DFT results

GeSb2Se2Te2 in R-3m, at 3 GPa / GGA-PBEsol / density of states within about 0.2 eV of the Fermi energy 0.441 states/eV per atom
sodium metagermanate in Cmc21 / LDA / calculated lowest direct band-gap energy E_dir 3.262 eV
ordered Cd0.5Zn0.5O in Cm, on the lattice of MnZnO2 / GGA-PBEsol (remark: doubtful: the gap is so narrow that the bands may be crossed or inverted) / calculated E_gap 0.02 eV
Lu2CH2 in I-4m2 / GGA-PBEsol / cell length a 4.014 angstrom / unit-cell edge length c 11.97 angstrom / density 6.266 g/cm³ / nearest-neighbor distance averaged over all atoms 2.115 angstrom
Sc2Ni2In in P4/mbm / GGA-PBE / density 6.192 g/cm³ / nearest-neighbor distance averaged over all atoms 2.657 angstrom / cell length a 7.224 angstrom / unit-cell edge length c 3.311 angstrom / average of the 6 shortest interatomic distances from the Sc site 2.700 angstrom; vs expt.: a = 7.168, c = 3.332 Å (X-ray powder diffraction)
w-BN in P63mc, +1% uniaxial strain along [0001] / GGA-PBEsol / cell length a 2.541 angstrom / unit-cell edge length c 4.247 angstrom / density 3.470 g/cm³ / nearest-neighbor distance averaged over all atoms 1.561 angstrom / minimum first-shell distance around N 1.561 angstrom / longest N bond length in the first coordination shell 1.590 angstrom; vs expt.: unstrained BN (wurtzite (B4), P63mc): a = 2.55, c = 4.215 Å (X-ray powder diffraction); unstrained BN (wurtzite, P63mc): density = 3.48 g/cm³ (300 K)
AlB2As3 in P-3m1, at 3 GPa / PBEsol+D3(BJ) / calculated E_gap 0.00 eV
MnNiP in P-62m, +1.5% biaxial strain in the (0001) plane / LDA / strain perpendicular to the (0001) plane -1.688 %
AgGaO2 in R-3m, on the lattice of AgInO2 / PET-MAD-S 1.6 (machine-learned potential) / B_0 55 GPa; vs expt.: AgGaO2 (3-layer polytype, R-3m): bulk modulus = 169 GPa (powder, synchrotron XRD to 9.7 GPa)
Cu3MnO3 in P42/mnm / PBE+U / cell length a 9.545 angstrom / unit-cell edge length c 3.698 angstrom
LiMg in R-3m / GGA-PBE / density of states within about 0.2 eV of the Fermi energy 0.409 states/eV per atom / average band velocity magnitude at E_F 8.925 10⁵ m/s
BiInSe3, sheet, +3% biaxial strain in its plane / GGA-PBEsol (remark: doubtful) / electron affinity χ 4.99 eV
InGaO3 in R3c, +1.5% uniaxial strain along [0001] / GGA-PBEsol (remark: without LO-TO splitting) / maximum zone-center phonon frequency (no LO-TO splitting) 625 cm⁻¹
LaYAl2O6 in R32 / GGA-PBE (remark: doubtful) / m_h* (harmonic average over directions) 1.013 m_0
ordered MoS0.5Se0.5Te in P3m1 / LDA (remark: doubtful: it includes the strain energy of another functional's geometry) / E_form -0.55 eV per atom
Ti2PdPtGeSi in Pmm2 / PET-OMat-S (machine-learned potential) / E_form -0.77 eV per atom